## Hf₂ZrWC₄ (C2/m, No. 12), under biaxial strain of -1% in the (100) plane
DFT (PBE) results
mean density of states in a window of roughly ±0.2 eV centred on EF: 0.290 states/eV per atom
strain-induced change in total energy: 4.154 meV atom⁻¹
half-trace of the in-plane stress tensor (compression negative): -5.766 GPa

## PbCl2 (Cmce), on the lattice of PbBr2
rev-vdW-DF2 results
mean nearest-neighbour (NN) spacing: 2.930 Å
Cl-site bond length averaged over the 3 nearest neighbours: 2.939 Å

## W₂MoC₂Si (Amm2, No. 38), under +4.5% shear between [001] and [010]
PET-MAD-S 1.6 (machine-learned potential) results
strain-induced change in total energy: 2.782 meV atom⁻¹
shear stress τ: 1.854 GPa

## VFeCoGe (F4̄3m, No. 216), -1.5% strain applied along the [111] axis
DFT (PBEsol) results
net magnetization: 0.48 Bohr magnetons per atom
observed: unstrained VFeCoGe (alloy, Im-3m): saturation moment per atom 0.4481 μB (100 K, magnetization isotherm to 3 T)

## Ag11CuSn4 (Pm)
DFT (PBE) results
volume: 19.0 Å³/atom

## BaCaHfTiO6 (F-43m)
MACE-MPA-0+D3(BJ) (machine-learned potential) results
lowest zone-centre optic mode frequency (negative when imaginary): -163.2 cm-1

## ordered Sn₀.₅Ge₀.₅Se₀.₂₅Te₀.₇₅ (Cm, No. 8), -3% strain applied along the [001] axis
DFT (PBE) results
length of lattice vector b: 4.316 Å
cell length c: 7.526 Å
ρ: 6.024 g cm⁻³
mean nearest-neighbour (NN) spacing: 2.891 Å
shortest bond length from Ge to its first coordination sphere: 2.859 Å
strain averaged over the two transverse directions: 0.754 %

## ordered Ge₁.₅Si₁.₅N₄ (R3̄m, No. 166)
PET-OMat-S+D3(BJ) (machine-learned potential) results
elastic stiffness coefficient c44: 184.4 GPa
Poisson's ratio νH in the Hill approximation: 0.190
HV (empirical estimate): 31.35 GPa
longitudinal sound velocity vl (polycrystalline): 10.02 km/s
transverse elastic wave velocity in the polycrystal: 6.197 km/s
Debye temperature (elastic): 975.1 K

## molybdic anhydride (Ama2, No. 40)
optB88-vdW results
volume: 15.4 Å³/atom
observed: MoO3 (Pnma): volume 12.69 Å³/atom (diffraction)

## NbWCo₆ (P6̄m2, No. 187)
MACE-MPA-0 (machine-learned potential) results
volume: 11.9 Å³/atom

## ordered Mn₃In₀.₅Ga₀.₅C (P4/mmm, No. 123), under biaxial strain of +3% in the (001) plane
DFT (PBE) results
lattice strain Δd/d0 of the (001) planes: -2.962 %

## ordered GaP₀.₅As₀.₅ (Pmn2₁, No. 31), under biaxial strain of -2% in the (001) plane
GFN1-xTB (tight binding) results
volume: 22.7 Å³/atom

## WGeSi (C2/m, No. 12)
BLYP results
remark: doubtful: it includes the strain energy of another functional's geometry
ΔEf: 0.27 eV per atom

## MnCo2 (P-3m1), at 5 GPa
DFT-LDA results
lowest zone-centre optic mode frequency (negative when imaginary): 137.1 cm-1

## SnSi₂O₆ (C2, No. 5), -1% strain applied along the [100] axis
DFT (PBE) results
volume: 14.8 Å³/atom

## TiRuO3 (R3c), -2% biaxial strain in the (0001) plane
DFT (PBEsol) results
volume: 9.8 Å³/atom

## KYAl₂Sb₂ (Pmm2, No. 25), at 3 gigapascals
DFT-LDA results
remark: doubtful
mean density of states in a window of roughly ±0.2 eV centred on EF: 0.326 states/eV per atom

## rocksalt hafnium(IV) carbide (Fm3̄m, No. 225), +2% biaxial strain parallel to (001), zero out-of-plane strain
PET-OMAD-S (machine-learned potential) results
strain-induced change in total energy: 17.02 meV atom⁻¹
half-trace of the in-plane stress tensor (compression negative): 10.84 GPa

## Bi₅Sb₃ (R3m, No. 160), +0.8% strain applied along the [112̄0] axis
r2SCAN+D4 results
computed band gap: 0.00 eV

## cubic YSn₃, constrained to the YPb₃ lattice
DFT-LDA results
remark: without LO-TO splitting
ω_max(Γ): 123 cm-1

## Mn5FeSn2 (Amm2), at 15 GPa
MACE-MPA-0 (machine-learned potential) results
volume: 12.5 Å³/atom

## PtPb4 (Ccce)
DFT-LDA results
volume: 26.1 Å³/atom
observed: PtPb4 (P4/nbm): volume 26.55 Å³/atom (diffraction)

## CuPt-ordered InAs₀.₅Sb₀.₅, under biaxial strain of -0.8% in the (112̄0) plane
DFT (PBEsol) results
remark: doubtful
mean density of states in a window of roughly ±0.2 eV centred on EF: 0.034 states/eV per atom

## ZrTaTi2Ge2Si6 (C2)
PET-OMat-S (machine-learned potential) results
arithmetic mean of the Voigt and Reuss shear moduli: 97.18 GPa
Young's modulus (Voigt–Reuss–Hill average): 235.1 GPa
Poisson's ratio νH in the Hill approximation: 0.209
longitudinal sound velocity vl (polycrystalline): 6.575 km/s
transverse elastic wave velocity in the polycrystal: 3.986 km/s
Debye temperature (elastic): 526.9 K